Calculated properties

Compound; Space group; System; Method; Volume [Å³ per atom]; experiment
AlTiW; I4mm, no. 107; -; DFT (LDA); 15.2; -
Cu2S2Se2SiZn; Fmm2, no. 42; at 4 GPa; DFT (r2SCAN); 18.6; -
NaNbSe2; P6_3/mmc, no. 194; -; PET-OMAD-S (machine-learned potential); 20.0; volume 20.10 Å³/atom (diffraction)
Al3As2BN2; P3m1, no. 156; -; DFT (r2SCAN); 14.0; -
AlSb; -; -; hybrid DFT (HSE06); 29.4; volume 28.86 Å³/atom (diffraction)
Ge7Si3Sn2; P3m1, no. 156; -; HISS; 23.6; -
As4Ga3In; I-42m, no. 121; at 3 GPa; DFT (r2SCAN); 23.1; -
BrInO4Sb2; P4/mmm, no. 123; -; DFT (r2SCAN); 15.8; -
Ag3P11; Cm, no. 8; -; HSEsol; 19.9; volume 20.31 Å³/atom (diffraction)
alpha-OSn; -; uniaxial strain ε = -3% along [110]; DFT (LDA); 16.1; unstrained OSn (P4/nmm): volume 18.13 Å³/atom (296 K, diffraction)
Li3Tl; Fm-3m, no. 225; -; rVV10; 18.6; volume 18.55 Å³/atom (diffraction)
PbSe5Sn4; R-3m, no. 166; -; DFT (r2SCAN); 27.7; -
Gd2S3-type O3Sc2; Pnma, no. 62; -; hybrid DFT (HSE06); 10.3; O3Sc2 (Ia-3): volume 11.96 Å³/atom (diffraction)
B2Ga3P3Sb2; R3m, no. 160; ε_biax = +1% in the (0001) plane; hybrid DFT (HSE06); 19.9; -
Ca3SSe2; P-3m1, no. 164; at 0.5 GPa; optPBE-vdW; 25.2; -
AlAs2B; R3m, no. 160; uniaxial strain ε = -3% along [1-100]; DFT (PBEsol); 17.8; -
GeHf2; I4/mcm, no. 140; uniaxial strain ε = +0.5% along [110]; DFT (r2SCAN); 19.2; -
Cd2HgBe2Te5; R3m; -; TM; 29.2; -
SrLuZn2Ga2; P-3m1; -; DFT (PBEsol); 21.1; -
Cd2Mg2STe3; Cm, no. 8; ε_biax = -3.6% in the (001) plane; DFT (r2SCAN); 30.6; -
CaNi2P2; I4/mmm, no. 139; -; DFT (PBEsol); 13.8; -
Co3Si; P6_3/mmc, no. 194; uniaxial strain ε = +1.2% along [0001]; rVV10; 10.7; -
Ag3FS; R3, no. 146; -; SevenNet-0 (machine-learned potential); 20.1; -
Hg2MgS3; Imm2, no. 44; -; DFT (LDA); 23.9; -